{"compound": "(112̄0) GeS surface", "space_group": "R3m, No. 160", "system": "film thickness 9.4 Å", "method": "GLLB-SC", "theoretical smallest valence-to-conduction band gap at the same k-point [eV]": 1.370, "lab value": "bulk GeS (Pnma): smallest direct gap = 1.7 eV (single crystal, 20 K, photoreflectance)"}
{"compound": "indium sulfide InS", "space_group": "P6₃/mmc, No. 194", "method": "HSE06@PBE", "theoretical smallest valence-to-conduction band gap at the same k-point [eV]": 1.527, "lab value": "InS (Pnnm): smallest direct gap = 2.45 eV (single crystal, 290 K, electroreflectance)"}
{"compound": "Hf₃Zr₂S₉Se", "space_group": "Cm, No. 8", "method": "PBE0@PBE", "theoretical smallest valence-to-conduction band gap at the same k-point [eV]": 2.575}
{"compound": "indium gallium sulfide InGaS₂", "space_group": "R3m, No. 160", "method": "PBE+D3(BJ)", "theoretical smallest valence-to-conduction band gap at the same k-point [eV]": 0.945}
{"compound": "(112̄0) B₃As₂Sb surface", "space_group": "P3m1, No. 156", "system": "film thickness 3.5 Å", "method": "PW91", "theoretical smallest valence-to-conduction band gap at the same k-point [eV]": 1.438}
{"compound": "indium scandium oxide InScO₃", "space_group": "R3c, No. 161", "system": "(112̄0) surface plane, film thickness 8.2 Å", "method": "DFT-PBE", "theoretical smallest valence-to-conduction band gap at the same k-point [eV]": 2.000}
{"compound": "BAlN₂", "system": "(112̄0)-oriented film, thickness t ≈ 9 Å (ordered-cell indices)", "method": "PBE0@PBE", "theoretical smallest valence-to-conduction band gap at the same k-point [eV]": 4.651}
{"compound": "rock-salt CsCl", "space_group": "Fm-3m", "method": "HSE06+D3(BJ)", "theoretical smallest valence-to-conduction band gap at the same k-point [eV]": 6.126, "lab value": "CsCl (Pm-3m): band gap = 8.3 eV"}
{"compound": "GeSi3", "space_group": "C2/m", "system": "(001) surface, 20.0 Å film, hydrogen-capped", "method": "DFT (r2SCAN)", "theoretical smallest valence-to-conduction band gap at the same k-point [eV]": 1.230}
{"compound": "mercury zinc telluride HgZnTe₂", "space_group": "R3m, No. 160", "system": "(112̄0) surface plane, film thickness 8.9 Å", "method": "WC", "theoretical smallest valence-to-conduction band gap at the same k-point [eV]": 1.129}
{"compound": "GeSiO4", "space_group": "P21/c", "system": "(010) surface, 4.4 Å film", "method": "HSE06@PBE", "theoretical smallest valence-to-conduction band gap at the same k-point [eV]": 4.803}
{"compound": "calcium tin hydride Ca₃SnH₂", "space_group": "Cmcm, No. 63", "method": "DFT-PBEsol", "remark": "doubtful: the gap is so narrow that the bands may be crossed or inverted", "theoretical smallest valence-to-conduction band gap at the same k-point [eV]": 0.080}
{"compound": "gallium telluride GaTe", "space_group": "R3m, No. 160", "system": "two-dimensional crystal, 3-layer stack", "method": "PBE+D3(BJ)", "theoretical smallest valence-to-conduction band gap at the same k-point [eV]": 1.011, "lab value": "GaTe (P63/mmc): smallest direct gap = 1.45 eV (film, optical transmission)"}
{"compound": "Ga₄Te₂SeS", "space_group": "Pm, No. 6", "method": "DFT (r2SCAN)", "theoretical smallest valence-to-conduction band gap at the same k-point [eV]": 0.941}
{"compound": "gallium sulfide GaS", "space_group": "P6̄m2, No. 187", "system": "two-dimensional crystal, 4-layer stack", "method": "DFT (LDA)", "theoretical smallest valence-to-conduction band gap at the same k-point [eV]": 1.629, "lab value": "bulk GaS (hexagonal, P63/mmc): smallest direct gap = 3.05 eV"}
{"compound": "(112̄0) GaAl₃PAs₃ surface", "space_group": "R3m, No. 160", "system": "film thickness 10.0 Å", "method": "PBE+D3(BJ)", "theoretical smallest valence-to-conduction band gap at the same k-point [eV]": 1.231}
{"compound": "LaYO3", "space_group": "P3m1", "method": "HSE06@PBE", "theoretical smallest valence-to-conduction band gap at the same k-point [eV]": 6.372}
{"compound": "Ga₄TeSe₃", "space_group": "P2/m, No. 10", "system": "two-dimensional crystal, 2-layer stack", "method": "PBE+rVV10L", "theoretical smallest valence-to-conduction band gap at the same k-point [eV]": 1.283}
{"compound": "gallium aluminum arsenide Ga₃AlAs₄", "space_group": "P3m1, No. 156", "system": "(112̄0) surface plane, film thickness 6.1 Å", "method": "PBE0@PBE", "theoretical smallest valence-to-conduction band gap at the same k-point [eV]": 2.190, "lab value": "Ga0.75Al0.25As (alloy, F-43m): band gap = 1.81 eV (film, 300 K, direct, reflectivity)"}
{"compound": "(100) SiSn surface", "space_group": "Ama2, No. 40", "system": "6.3-Å-thick slab passivated with hydrogen", "method": "DFT-PBEsol", "theoretical smallest valence-to-conduction band gap at the same k-point [eV]": 1.287}
{"compound": "(112̄0) K₂ClBr surface", "space_group": "R3̄m, No. 166", "system": "film thickness 6.8 Å", "method": "HSE06@PBE", "theoretical smallest valence-to-conduction band gap at the same k-point [eV]": 5.003}
{"compound": "Zn3S2Se", "space_group": "Imm2", "method": "HSE06@PBE", "theoretical smallest valence-to-conduction band gap at the same k-point [eV]": 3.133}
{"compound": "lead tin selenide Pb₄SnSe₅", "space_group": "R3̄m, No. 166", "system": "(112̄0) surface plane, film thickness 4.4 Å", "method": "DFT-PBE", "theoretical smallest valence-to-conduction band gap at the same k-point [eV]": 1.433}
{"compound": "(010) monoclinic Ga₂S₃ surface", "space_group": "Cc, No. 9", "system": "film thickness 6.3 Å", "method": "PBE0@PBE", "theoretical smallest valence-to-conduction band gap at the same k-point [eV]": 3.775, "lab value": "bulk Ga2S3 (Cc): band gap = 2.8 eV"}